Calculated properties

HSE12s run on Na2SrSiSe4 (I-42m, no. 121) finished: computed electronic band gap = 3.23 eV
PBEsol run on YCr2Si2 (I4/mmm), -2% biaxial strain in the (001) plane finished: computed electronic band gap = 0.00 eV
GW (G0W0@r2SCAN) run on Ag4Ge2S4TeSe (Cm, no. 8), (001) in-plane biaxial strain of +1% finished: computed electronic band gap = 1.30 eV
HSE06 run on CoGe (F-43m) finished: computed electronic band gap = 0.00 eV; vs measured: CoGe (P213): band gap 0 eV (metallic, no gap)